MoSeTe [P-6m2], biaxial ε∥ = +2%, (0001) plane | LDA | average volume per atom: 22.0 Å³/atom
Cd3Ga2O6 [R3m] | SevenNet-0 (machine-learned potential) | lowest zone-center optical phonon frequency (negative if imaginary): 28.39 cm-1
NbSi3C4 [P3m1] | PET-OMAD-S (machine-learned potential) | E_form: -0.10 eV per atom
marcasite-type RuP2 [Pnnm] | PBE (remark: without LO-TO splitting) | highest-frequency Γ mode without LO–TO splitting: 494 cm-1
Pd2GeBi [Cm], +1% axial strain in the [100] direction | PBE | longest Ge–neighbour distance in the first coordination sphere: 2.943 Å | mean ε_trans: -0.377 %
AlGaO3 [R3c], +2.4% biaxial strain in the (0001) plane | PBE | average volume per atom: 9.8 Å³/atom
rhombohedral barium titanate [R3m], biaxial ε∥ = +2%, (0001) plane | PBE | lowest zone-center optical phonon frequency (negative if imaginary): 135.5 cm-1 | mean clamped-ion dielectric constant: 5.301 | directionally averaged long-wavelength refractive index: 2.302 | birefringence Δn (ne − no): -0.190; vs observed: unstrained BaTiO3 (P4mm): electronic permittivity 5.76 (square of refractive index), size of the birefringence 0.07 (single crystal); unstrained BaTiO3 (tetragonal, P4mm): refractive index 2.3 (mean index)
SrPd5 [P6/mmm] | PBEsol | electronic density of states near the Fermi level (within about 0.2 eV): 0.862 states/eV per atom
Cu2ScGaO4 [P-3m1] | LDA | average volume per atom: 11.4 Å³/atom
TlGaSSe [P-6m2], +1% uniaxial strain along [11-20] | rVV10 | average volume per atom: 27.3 Å³/atom
PdCo3Ge2Si2 [Pm] | MACE-MPA-0 (machine-learned potential) | G_VRH: 71.73 GPa | polycrystalline Young's modulus (Hill): 187.7 GPa | νH: 0.308 | polycrystalline P-wave velocity: 5.826 km s⁻¹ | transverse acoustic velocity vT in polycrystalline form: 3.066 km s⁻¹ | Debye temperature ΘD from the average sound velocity: 432.1 K
Zr2NiZnGe2 [Immm], biaxial ε∥ = -0.8%, (010) plane | PET-MAD-S 1.6 (machine-learned potential) | average volume per atom: 16.2 Å³/atom
YAlN2 [I4_1/amd] | WC | electron effective mass: 0.34 m_e
Nb2WMo2 [I4/mmm], -3% uniaxial strain along [100] | PBE | electronic density of states near the Fermi level (within about 0.2 eV): 0.533 states/eV per atom | ΔE vs. the undeformed cell: 16.74 meV atom⁻¹ | axial stress under uniaxial loading (tensile positive): -10.90 GPa
magnesium tin nitride [R3m], +2% axial strain in the [0001] direction | SevenNet-0+D3(BJ) (machine-learned potential) | average volume per atom: 14.3 Å³/atom
CsNi2As6O18 [Cm] | PBE+U | E_form: -1.59 eV per atom
ordered Sc0.5In0.5N [Pmn2_1] | PBEsol (remark: without LO-TO splitting) | highest-frequency Γ mode without LO–TO splitting: 618 cm-1
W2PtSi3 [Cm] | PET-OMAD-S (machine-learned potential) | bulk elastic modulus: 225 GPa
NaSn2As2 [R-3m] | PET-OMAD-S (machine-learned potential) | average volume per atom: 25.5 Å³/atom; vs observed: volume 25.55 Å³/atom (diffraction)
rocksalt lead selenide [Fm-3m], biaxial ε∥ = +0.8%, (001) plane | PW91 (remark: without LO-TO splitting) | highest-frequency Γ mode without LO–TO splitting: 43 cm-1; vs observed: unstrained PbSe (NaCl type, Fm-3m): zone-centre TO phonon 44 cm⁻¹ (77 K)
Cr3Se4, sheet | PBEsol | net spin moment: 1.43 Bohr magnetons per atom
TaNbAsP [Imm2] | WC | electronic density of states near the Fermi level (within about 0.2 eV): 0.152 states/eV per atom | average electron speed at the Fermi level: 3.360 10⁵ m/s
Ge3As4 [P6_3/m] | r2SCAN | E_form: 0.22 eV per atom
neodymium hexaboride [Pm-3m] | PBE (remark: not the ground state) | average volume per atom: 10.1 Å³/atom; vs observed: volume 10.05 Å³/atom (diffraction)
delta-hafnium nitride | PBE | average volume per atom: 11.8 Å³/atom; vs observed: volume 11.53 Å³/atom (diffraction)
Sr6GaN5 [P6_3/mcm], biaxial ε∥ = +1%, (0001) plane | PBEsol | average volume per atom: 20.8 Å³/atom; vs observed: unstrained Sr6GaN5 (P63/mcm): volume 20.85 Å³/atom (173 K, diffraction)
ordered ZnSe0.5Te0.5 [R3m], biaxial ε∥ = +1%, (0001) plane | PBEsol | average volume per atom: 25.5 Å³/atom
cubic perovskite strontium titanate, -1.2% axial strain in the [110] direction | PBEsol | electron effective mass: 0.54 m_e; vs observed: SrTiO3 (Pm-3m): electron mass 1.5 mₑ (a cyclotron mass, at a low temperature, by quantum oscillations, on electron-doped single crystals)
Ca2Co2O5 [Pbam] | PBEsol | electronic density of states near the Fermi level (within about 0.4 eV): 0.612 states/eV per atom | spin polarisation in the vicinity of the Fermi level: -69.54 % | largest atomic spin magnetic moment: 1.665 μB
HgCd2SeTe2 [I-4m2] | PBEsol+D3(BJ) (remark: without LO-TO splitting) | highest-frequency Γ mode without LO–TO splitting: 189 cm-1
AgMgN [P6_3/mmc] | PET-OMat-S (machine-learned potential) | average volume per atom: 14.6 Å³/atom
Pb2SnTiO6 [P4mm] | PBE | calculated electronic band gap: 1.68 eV